Relaxed structures from a DFT study of Au on Si's site in HfSiO4 (I41/amd)

They can include metastable forms and reference structures, such as a clean host or a free molecule. Learned potentials proposed many of the starting structures, and made any amorphous part.

A periodic cell (AuHf42O168Si41, charge -2, atomic moments summing to 0.9 μB), relaxed in r2SCAN:
252
Lattice="-13.1625 0 5.9708 -6.5812 -13.1625 0 3.2906 3.2906 14.927" pbc="T T T"
O -4.502 -8.228 0.318
Si -3.289 -4.929 0.746
O -6.608 -12.768 0.927
O -9.869 -12.736 1.83
O -3.289 -6.149 1.822
O -3.292 -3.715 1.827
Au -6.073 -11.004 2.241
Si -6.581 -4.916 2.236
Hf -3.27 -1.625 2.24
O -7.804 -8.201 2.647
O -5.358 -8.198 2.631
O -5.356 -1.638 2.654
O -1.219 -1.64 2.65
O -11.956 -11.508 3.331
O -7.795 -4.925 3.318
O -5.362 -4.93 3.313
O -7.837 -11.545 3.553
Si -6.58 -8.236 3.713
Hf -9.871 -4.937 3.732
Hf -3.287 -4.932 3.723
Si -6.57 -1.642 3.736
Hf -9.771 -11.518 3.772
O -9.878 -9.429 4.148
O -3.29 -7.005 4.149
O -9.865 -2.861 4.141
O -9.87 -6.998 4.156
O -3.285 -2.872 4.153
O -3.302 -0.444 4.16
O -13.167 -9.432 4.818
O -6.541 -9.426 4.828
O -13.155 -7.004 4.815
O -6.578 -7.008 4.794
O -6.571 -2.864 4.807
O -6.581 -0.43 4.819
O -0.072 -0.507 4.896
Hf -6.602 -11.564 5.223
Hf -13.156 -11.513 5.215
Si -9.872 -8.221 5.227
Hf -13.158 -4.921 5.246
Hf -6.581 -4.942 5.217
Si -3.295 -1.655 5.233
Si -9.868 -1.646 5.225
O -17.652 -11.475 5.624
O -11.081 -4.934 5.638
O -8.651 -4.93 5.638
O -4.506 -4.938 5.632
O -2.07 -4.937 5.635
O -15.233 -11.513 5.652
O -11.116 -11.509 5.674
O -8.676 -11.526 5.76
O -15.235 -8.222 6.302
O -11.087 -8.222 6.312
O -8.658 -8.227 6.31
O -4.493 -8.216 6.325
O -11.076 -1.652 6.303
O -4.515 -1.652 6.31
O -2.093 -1.669 6.331
O -8.646 -1.649 6.297
Si -16.458 -11.515 6.735
Hf -13.162 -8.225 6.718
Hf -6.576 -8.242 6.703
Si -9.868 -4.927 6.718
Si -3.289 -4.935 6.708
Hf -6.586 -1.643 6.718
Hf -13.162 -1.537 6.684
Si -9.918 -11.514 6.764
O -13.162 -10.295 7.143
O -13.163 -6.162 7.137
O -6.586 -6.156 7.118
O -13.158 -3.727 7.125
O -6.582 -3.722 7.121
O -6.576 0.427 7.14
O -6.598 -10.282 7.159
O -0.002 0.411 7.164
O -16.428 -10.294 7.819
O -9.911 -10.293 7.84
O -9.87 -6.147 7.795
O -3.283 -6.149 7.789
O -9.867 -3.716 7.801
O -3.297 -3.721 7.79
O -9.848 0.422 7.802
O -3.336 0.428 7.839
Si -13.152 -11.517 8.216
Si -6.578 -11.513 8.209
Hf -16.453 -8.226 8.21
Hf -9.87 -8.221 8.215
Hf -3.285 -8.22 8.226
Si -13.161 -4.93 8.203
Si -6.587 -4.941 8.196
Hf -9.881 -1.626 8.216
Hf -3.294 -1.639 8.214
O -14.379 -8.226 8.628
O -11.945 -8.222 8.63
O -7.801 -8.217 8.625
O -5.359 -8.221 8.629
O -7.792 -1.656 8.613
O -1.217 -1.653 8.63
O -11.932 -1.614 8.649
O -5.365 -1.643 8.626
O -14.345 -11.524 9.313
O -11.935 -11.513 9.3
O -14.379 -4.946 9.286
O -11.945 -4.95 9.288
O -7.799 -4.937 9.282
O -5.368 -4.94 9.268
O -1.213 1.644 9.296
O 1.228 1.654 9.28
O -18.364 -11.914 9.667
Hf -9.868 -11.51 9.717
Si -13.163 -8.226 9.705
Si -6.582 -8.221 9.7
Hf -9.876 -4.934 9.697
Hf -3.288 -4.919 9.673
Si -13.168 -1.638 9.701
Si -6.585 -1.642 9.699
Si 0.006 -1.645 9.698
Hf -16.424 -11.538 9.811
O -16.458 -9.437 10.132
O -9.866 -9.435 10.133
O -9.873 -7.005 10.117
O -3.282 -6.994 10.113
O -9.874 -2.88 10.13
O -3.293 -2.84 10.099
O -9.756 -0.46 10.147
O -3.284 -0.416 10.128
O -13.156 -9.441 10.787
O -6.588 -9.442 10.772
O -13.164 -7.012 10.784
O -6.586 -7.001 10.773
O -13.156 -2.89 10.757
O -6.587 -2.86 10.773
O -6.576 -0.431 10.787
O 0.003 -0.429 10.776
Si -16.451 -8.22 11.204
Si -9.872 -8.216 11.203
Si -3.285 -8.213 11.2
Hf -13.159 -4.935 11.185
Hf -6.583 -4.932 11.181
Si -9.849 -1.668 11.213
Si -3.286 -1.637 11.194
Hf -6.56 1.646 11.193
Hf 0.004 1.646 11.185
O -2.062 -4.849 11.539
O -11.088 -4.943 11.607
O -8.658 -4.941 11.605
O -4.508 -4.869 11.554
O -2.07 1.649 11.611
O 2.074 1.594 11.573
O -4.497 1.654 11.617
O -15.194 -11.515 11.656
O -17.641 -11.463 11.769
O -4.525 -8.214 12.243
O -15.229 -8.223 12.278
O -11.091 -8.218 12.277
O -8.659 -8.213 12.283
O -8.643 -1.673 12.304
O -11.074 -1.641 12.282
O -4.504 -1.635 12.27
O -2.067 -1.636 12.269
Si -3.277 -4.877 12.614
Hf -13.159 -8.225 12.692
Hf -6.584 -8.229 12.689
Si -9.873 -4.937 12.687
Hf -13.166 -1.65 12.687
Hf -6.575 -1.642 12.689
Hf 0.007 -1.644 12.685
Si -3.28 1.658 12.694
Si -9.817 1.658 12.756
O -13.14 -10.296 13.108
O -6.599 -10.318 13.074
O -13.15 -6.156 13.098
O -6.576 -6.138 13.093
O -13.15 -3.725 13.09
O -6.607 -3.708 13.073
O -6.56 0.43 13.107
O -0.002 0.422 13.095
O -3.237 -6.116 13.607
O -3.288 -3.674 13.717
O -16.367 -10.288 13.829
O -9.866 -10.288 13.77
O -9.878 -6.151 13.768
O -9.874 -3.723 13.767
O -9.805 0.426 13.815
O -3.283 0.441 13.768
Hf -9.87 -8.218 14.193
Hf -3.335 -8.24 14.182
Si -13.151 -4.937 14.17
Si -6.603 -4.913 14.164
Hf -9.864 -1.651 14.194
Hf -3.286 -1.62 14.184
Si -6.558 1.648 14.184
Si -0.004 1.643 14.171
O -5.442 -8.298 14.512
O -14.372 -8.217 14.597
O -11.945 -8.223 14.597
O -7.825 -8.217 14.619
O -11.936 -1.651 14.598
O -7.788 -1.651 14.603
O -5.361 -1.639 14.591
O -1.214 -1.633 14.592
O -14.373 -4.933 15.235
O -7.814 -4.939 15.247
O -5.394 -4.818 15.23
O 1.205 1.633 15.247
O -11.941 -4.933 15.257
O -7.767 1.646 15.268
O -5.343 1.65 15.263
O -1.221 1.654 15.25
Hf -3.311 -4.901 15.561
Si -13.158 -8.223 15.68
Si -6.574 -8.232 15.677
O -3.682 -6.841 15.709
Hf -9.867 -4.94 15.68
Si -6.572 -1.646 15.679
Hf -9.852 1.641 15.686
Hf -3.277 1.665 15.686
O -16.452 -9.436 16.099
O -9.88 -9.434 16.094
O -9.886 -7.004 16.093
O -9.866 -2.87 16.09
O -3.295 -2.818 16.065
O -9.868 -0.446 16.093
O -3.288 -0.4 16.093
O -13.161 -6.999 16.746
O -6.551 -6.995 16.73
O -13.15 -2.858 16.75
O -13.156 -9.443 16.751
O -6.586 -2.854 16.765
O -6.564 -0.425 16.752
Si -9.87 -8.219 17.182
Hf -13.152 -4.93 17.154
Hf -6.563 -4.945 17.162
Si -9.867 -1.657 17.174
Hf -6.568 1.649 17.166
O -8.645 1.599 17.548
O -11.08 -4.924 17.581
O -8.649 -4.932 17.579
O -4.498 1.653 17.586
O -15.218 -8.227 18.221
O -11.1 -8.221 18.248
O -11.088 -1.656 18.246
O -8.649 -1.651 18.248
Si -9.87 1.601 18.62
Hf -13.172 -8.218 18.677
Si -9.862 -4.928 18.661
O -13.152 -6.135 19.051
O -13.162 -3.711 19.069
O -6.584 2.86 19.069
O -9.881 2.846 19.618
O -9.867 0.403 19.709
Si -13.156 -4.932 20.144
O -11.948 -1.647 20.562

A periodic cell (AuHf42O168Si41, atomic moments summing to 0.9 μB), relaxed in r2SCAN:
252
Lattice="-13.1625 0 5.9708 -6.5812 -13.1625 0 3.2906 3.2906 14.927" pbc="T T T"
O -4.52 -8.24 0.316
Si -3.288 -4.936 0.746
O -3.303 -6.157 1.822
O -3.274 -3.715 1.823
O -9.791 -12.708 1.863
Au -6.587 -11.514 2.238
Si -6.579 -4.929 2.237
Hf -3.274 -1.634 2.241
O -5.393 -8.305 2.614
O -1.187 -1.567 2.617
O -7.803 -8.266 2.664
O -5.349 -1.629 2.658
O -11.948 -11.511 3.321
O -7.795 -4.931 3.316
O -5.36 -4.928 3.31
O -7.816 -11.172 3.675
Si -6.578 -8.252 3.739
Hf -9.869 -4.937 3.729
Hf -3.289 -4.935 3.727
Si -6.571 -1.639 3.733
Hf -9.899 -11.498 3.783
O -3.315 -7.021 4.133
O -9.853 -2.861 4.131
O -3.265 -2.849 4.136
O -9.931 -9.433 4.158
O -9.867 -7.006 4.15
O -3.274 -0.417 4.161
O -13.168 -9.448 4.815
O -13.166 -7.023 4.814
O -6.575 -7.001 4.784
O -6.575 -2.859 4.806
O -6.581 -0.424 4.813
O -6.482 -9.411 4.883
O -0.101 -0.462 4.885
Hf -13.184 -11.519 5.235
Si -9.882 -8.218 5.234
Hf -13.16 -4.958 5.224
Hf -6.582 -4.934 5.215
Si -9.86 -1.651 5.216
Si -3.286 -1.642 5.232
Hf -6.586 -11.518 5.371
O -17.644 -11.416 5.562
O -11.088 -4.938 5.638
O -8.655 -4.932 5.635
O -4.505 -4.926 5.625
O -2.074 -4.935 5.625
O -15.239 -11.511 5.663
O -11.118 -11.513 5.656
O -8.689 -11.55 5.741
O -15.253 -8.251 6.311
O -11.093 -8.215 6.318
O -8.656 -8.239 6.302
O -4.493 -8.21 6.326
O -11.074 -1.703 6.293
O -2.09 -1.661 6.333
O -8.649 -1.639 6.299
O -4.514 -1.643 6.298
Si -16.49 -11.513 6.709
Hf -13.168 -8.234 6.721
Hf -6.573 -8.217 6.721
Si -9.87 -4.935 6.716
Si -3.29 -4.931 6.705
Hf -13.138 -1.671 6.672
Hf -6.581 -1.647 6.717
O -19.4 -12.746 6.777
Si -9.925 -11.522 6.765
O -13.169 -10.302 7.142
O -13.168 -6.163 7.129
O -6.584 -6.148 7.115
O -13.156 -3.727 7.133
O -6.585 -3.718 7.122
O -6.584 0.427 7.138
O -6.591 -10.291 7.192
O -0.002 0.42 7.192
O -16.542 -10.327 7.831
O -9.915 -10.299 7.832
O -9.87 -6.153 7.795
O -3.284 -6.147 7.78
O -9.87 -3.722 7.8
O -3.297 -3.718 7.789
O -9.918 0.424 7.783
O -3.347 0.425 7.839
Si -13.168 -11.521 8.218
Hf -16.468 -8.237 8.207
Hf -9.876 -8.225 8.221
Hf -3.286 -8.222 8.198
Si -13.161 -4.946 8.208
Si -6.585 -4.934 8.2
Hf -9.872 -1.646 8.209
Hf -3.295 -1.644 8.219
Si -0.004 1.646 8.258
O -14.394 -8.242 8.627
O -11.956 -8.227 8.626
O -7.803 -8.217 8.624
O -5.365 -8.217 8.625
O -1.217 -1.652 8.631
O -11.941 -1.608 8.635
O -7.799 -1.647 8.618
O -5.37 -1.648 8.622
O -14.389 -11.524 9.29
O -11.959 -11.516 9.307
O -14.381 -4.947 9.281
O -11.945 -4.948 9.286
O -7.799 -4.937 9.282
O -5.367 -4.938 9.273
O -1.228 1.64 9.319
O 1.225 1.647 9.307
O -18.52 -11.865 9.643
Hf -16.437 -11.538 9.749
Si -13.173 -8.233 9.704
Si -6.585 -8.224 9.701
Hf -9.87 -4.937 9.7
Hf -3.289 -4.922 9.674
Si -13.165 -1.62 9.712
Si -6.586 -1.645 9.701
Si 0.004 -1.647 9.705
Hf -3.301 1.648 9.727
O -16.472 -9.455 10.127
O -9.871 -9.44 10.131
O -9.874 -7.009 10.118
O -3.286 -6.997 10.083
O -9.877 -2.869 10.118
O -3.294 -2.849 10.105
O -9.819 -0.442 10.125
O -3.292 -0.422 10.13
O -13.166 -9.447 10.785
O -6.59 -9.444 10.777
O -13.17 -7.013 10.778
O -6.59 -7.007 10.78
O -13.169 -2.872 10.755
O -6.588 -2.862 10.777
O -6.584 -0.431 10.783
O 0 -0.432 10.787
Si -3.293 -8.221 11.145
Si -16.458 -8.229 11.196
Si -9.874 -8.221 11.203
Hf -13.159 -4.938 11.186
Hf -6.581 -4.936 11.184
Si -9.867 -1.656 11.201
Si -3.29 -1.642 11.197
Hf -6.569 1.642 11.201
Hf 0 1.64 11.203
O -15.213 -11.526 11.619
O -11.087 -4.939 11.604
O -8.654 -4.942 11.606
O -4.506 -4.894 11.572
O -2.066 -4.88 11.564
O -4.504 1.649 11.621
O -2.075 1.645 11.62
O -17.644 -11.489 11.705
O -4.518 -8.217 12.212
O -15.231 -8.227 12.264
O -11.09 -8.222 12.278
O -8.659 -8.221 12.286
O -8.656 -1.66 12.286
O -11.092 -1.635 12.271
O -4.506 -1.642 12.276
O -2.073 -1.644 12.276
Si -3.281 -4.885 12.638
Hf -13.16 -8.228 12.687
Hf -6.591 -8.237 12.683
Si -9.871 -4.94 12.684
Hf -13.174 -1.655 12.694
Hf -6.581 -1.649 12.687
Hf 0.003 -1.648 12.688
Si -9.824 1.647 12.726
Si -3.285 1.653 12.699
O -13.15 -10.303 13.104
O -6.593 -10.317 13.078
O -13.156 -6.156 13.092
O -6.567 -6.157 13.104
O -13.158 -3.724 13.086
O -6.592 -3.722 13.086
O -6.57 0.425 13.104
O 0.006 0.421 13.112
O -3.256 -6.122 13.662
O -16.397 -10.298 13.793
O -9.865 -10.295 13.778
O -9.871 -6.154 13.767
O -9.873 -3.723 13.763
O -3.291 -3.694 13.751
O -9.829 0.424 13.793
O -3.28 0.437 13.776
Hf -3.293 -8.225 14.033
Hf -9.871 -8.222 14.189
Si -13.156 -4.939 14.168
Si -6.59 -4.931 14.172
Hf -9.869 -1.654 14.187
Hf -3.288 -1.628 14.18
Si -6.565 1.643 14.182
Si 0.01 1.647 14.178
O -5.396 -8.328 14.521
O -14.374 -8.224 14.585
O -11.942 -8.229 14.592
O -7.805 -8.232 14.62
O -11.943 -1.654 14.597
O -7.792 -1.658 14.595
O -5.36 -1.649 14.593
O -1.215 -1.64 14.596
O -14.375 -4.932 15.239
O -5.376 -4.878 15.249
O 1.234 1.658 15.249
O -11.943 -4.934 15.251
O -7.802 -4.943 15.256
O -7.777 1.64 15.264
O -5.348 1.643 15.261
O -1.197 1.668 15.271
Hf -3.311 -4.911 15.621
Si -13.16 -8.229 15.668
Si -6.554 -8.231 15.666
O -3.635 -6.993 15.728
Hf -9.871 -4.94 15.67
Si -6.576 -1.651 15.673
Hf -9.857 1.632 15.674
Hf -3.28 1.654 15.68
O -16.454 -9.451 16.067
O -9.873 -9.44 16.096
O -9.88 -7.009 16.092
O -9.867 -2.875 16.084
O -3.293 -2.856 16.086
O -9.866 -0.449 16.086
O -3.283 -0.42 16.088
O -13.155 -9.445 16.747
O -13.157 -7.008 16.741
O -6.542 -7.006 16.742
O -6.573 -0.433 16.749
O -13.153 -2.862 16.755
O -6.578 -2.864 16.759
Si -9.876 -8.223 17.172
Hf -13.156 -4.932 17.15
Hf -6.58 -4.938 17.167
Si -9.869 -1.661 17.166
Hf -6.57 1.643 17.159
O -11.084 -4.935 17.574
O -8.655 -4.941 17.578
O -11.087 1.587 17.553
O -8.647 1.601 17.555
O -4.495 1.651 17.578
O -15.229 -8.224 18.181
O -11.084 -1.66 18.247
O -8.652 -1.662 18.245
O -11.091 -8.225 18.255
Hf -13.16 -8.214 18.649
Si -9.871 1.592 18.622
Si -9.871 -4.945 18.657
O -13.147 -6.136 19.04
O -13.163 -3.713 19.076
O -6.591 2.866 19.074
O -9.897 2.832 19.642
O -9.861 0.399 19.73
Si -13.167 -4.94 20.142
O -11.942 -1.652 20.567

A periodic cell (AuHf16O64Si15, charge -1), relaxed in r2SCAN with forces of up to 0.35 eV/Å left:
96
Lattice="6.5812 -6.5812 5.9708 6.5812 6.5812 5.9708 -6.5812 -6.5812 5.9708" pbc="T T T"
O -1.191 -1.576 2.633
O 1.232 -1.619 2.703
O 1.307 1.222 3.702
Si -0.009 -1.622 3.751
Hf 3.308 1.604 3.819
O 3.369 -0.461 4.149
O 3.306 -2.886 4.188
O -0.015 -2.874 4.801
O -0.132 -0.479 4.899
Hf -0.004 -4.937 5.238
Si 3.283 -1.651 5.24
O 4.453 -5.07 5.579
O -4.486 -4.834 5.61
O 2.059 -4.951 5.681
O -2.074 -4.924 5.679
O 4.534 1.635 5.677
O 2.101 1.676 5.779
O 2.048 -1.632 6.292
O 4.472 -1.558 6.331
Si -3.316 -4.945 6.734
Si 3.313 -4.945 6.728
Hf -0.028 -1.661 6.718
Hf 6.538 -1.618 6.659
Hf 6.607 4.989 6.701
O 6.853 -6.189 6.832
O 6.144 -3.616 6.778
Si 3.341 1.656 6.788
O 0.001 -6.15 7.129
O -0.004 -3.728 7.131
O 6.575 0.442 7.157
O 6.59 2.877 7.159
O -3.299 -6.177 7.788
O 3.361 -6.125 7.846
O 3.317 -3.704 7.779
O 3.368 2.886 7.844
O -3.387 -3.761 7.858
O 3.327 0.438 7.859
Hf -3.289 -8.236 8.224
Hf 3.315 -8.199 8.226
Si 0.012 -4.939 8.218
Au 6.851 -4.662 8.216
Hf 3.281 -1.644 8.227
Si 6.578 1.662 8.232
O -1.207 -8.187 8.591
O 1.238 -8.146 8.605
O -1.246 -1.721 8.615
O 1.202 -1.682 8.6
O 7.757 -1.738 8.593
O 5.34 -1.661 8.662
O -1.206 -4.939 9.294
O 1.23 -4.928 9.29
O 5.365 1.65 9.319
O 7.788 1.644 9.321
O 5.334 -4.663 9.615
Si 0.011 -8.175 9.662
Si -0.015 -1.69 9.674
Si 6.573 -1.671 9.716
Hf 9.855 1.618 9.73
Hf 3.294 1.664 9.739
Hf 3.339 -4.912 9.752
O 3.312 -9.413 10.111
O 3.235 -2.845 10.118
O 9.826 -0.475 10.101
O 3.3 -6.992 10.151
O 9.86 -2.892 10.151
O 3.266 -0.413 10.158
O 0.033 -9.414 10.672
O -0.038 -0.446 10.683
O -0.012 -6.983 10.774
O 0.006 -2.877 10.78
O 6.686 -2.84 10.841
O 6.59 -0.427 10.771
Hf -0.024 -11.522 11.146
Si 3.274 -8.22 11.21
Hf 0.019 -4.916 11.213
Si 9.877 -1.661 11.21
Si 3.287 -1.649 11.209
Hf 6.575 -4.961 11.28
O 2.06 -4.929 11.638
O 4.489 -4.978 11.74
O 4.461 -8.271 12.319
O 2.042 -8.239 12.268
O 2.094 -1.699 12.302
O 4.523 -1.67 12.261
O 8.686 -1.623 12.31
O 11.106 -1.636 12.269
Si 3.245 -4.952 12.748
Hf 6.601 -1.642 12.682
O 6.585 -3.705 13.145
O 6.575 -6.172 13.15
O 3.211 -6.182 13.807
O 3.254 -3.733 13.819
Hf 3.264 -8.252 14.195
Si 6.58 -4.936 14.197
O 5.343 -4.945 15.243
O 7.811 -4.932 15.249

A periodic cell (AuHf16O64Si15, charge -1), relaxed in r2SCAN with forces of up to 0.44 eV/Å left:
96
Lattice="6.5812 -6.5812 5.9708 6.5812 6.5812 5.9708 -6.5812 -6.5812 5.9708" pbc="T T T"
O -1.196 -1.601 2.629
O 1.236 -1.611 2.682
Si -0.003 -1.628 3.732
O 1.358 1.244 3.685
Hf 3.347 1.603 3.815
O 3.382 -0.462 4.135
O 3.304 -2.884 4.163
O -0.004 -2.88 4.783
O -0.103 -0.488 4.884
Hf 0.002 -4.94 5.221
Si 3.29 -1.653 5.221
O 4.454 -5.046 5.555
O -4.497 -4.872 5.613
O -2.074 -4.924 5.658
O 2.061 -4.948 5.659
O 4.549 1.636 5.666
O 2.113 1.671 5.768
O 2.059 -1.638 6.278
O 4.481 -1.562 6.308
Hf 6.547 -1.599 6.623
Si -3.309 -4.951 6.72
Si 3.314 -4.946 6.708
Hf -0.015 -1.665 6.702
Hf 6.601 5.013 6.693
O 6.182 -3.586 6.757
Si 3.353 1.653 6.775
O 6.713 -6.165 6.875
O 0.008 -6.152 7.11
O 0.004 -3.73 7.112
O 6.59 0.45 7.137
O 6.598 2.886 7.142
O -3.28 -6.177 7.778
O 3.345 -6.137 7.812
O -3.388 -3.757 7.834
O 3.331 -3.709 7.76
O 3.338 0.434 7.844
O 3.374 2.881 7.832
Hf -3.286 -8.231 8.206
Hf 3.319 -8.204 8.208
Si 0.03 -4.941 8.198
Au 6.993 -4.529 8.205
Hf 3.292 -1.649 8.207
Si 6.583 1.669 8.213
O -1.204 -8.188 8.569
O 1.243 -8.152 8.581
O 7.765 -1.75 8.578
O -1.236 -1.713 8.601
O 1.214 -1.684 8.586
O 5.348 -1.641 8.635
O -1.186 -4.932 9.276
O 1.247 -4.925 9.269
O 5.372 1.646 9.302
O 7.794 1.645 9.3
O 5.361 -4.806 9.536
Si 0.016 -8.172 9.637
Hf 3.373 -4.925 9.722
Si -0.004 -1.683 9.66
Si 6.573 -1.671 9.694
Hf 9.859 1.624 9.71
Hf 3.293 1.658 9.723
O 3.302 -9.425 10.104
O 3.305 -7.002 10.131
O 3.267 -2.852 10.102
O 9.875 -2.89 10.128
O 9.83 -0.471 10.083
O 3.272 -0.419 10.136
O 0.032 -9.412 10.646
O -0.003 -6.975 10.746
O -0.019 -0.441 10.673
O 0.012 -2.869 10.766
O 6.654 -2.857 10.803
O 6.602 -0.433 10.754
Hf -0.033 -11.523 11.141
Si 3.281 -8.225 11.194
Hf 6.582 -4.976 11.242
Hf 0.04 -4.905 11.192
Si 3.291 -1.652 11.191
Si 9.88 -1.661 11.19
O 2.073 -4.93 11.618
O 4.502 -4.964 11.709
O 4.524 -1.668 12.246
O 4.473 -8.274 12.299
O 2.052 -8.229 12.255
O 2.092 -1.679 12.281
O 8.681 -1.641 12.281
O 11.104 -1.639 12.252
Si 3.26 -4.947 12.723
Hf 6.6 -1.648 12.662
O 6.581 -6.176 13.131
O 6.591 -3.708 13.121
O 3.231 -6.178 13.784
O 3.262 -3.729 13.796
Hf 3.278 -8.245 14.175
Si 6.588 -4.936 14.177
O 5.348 -4.945 15.223
O 7.817 -4.933 15.233
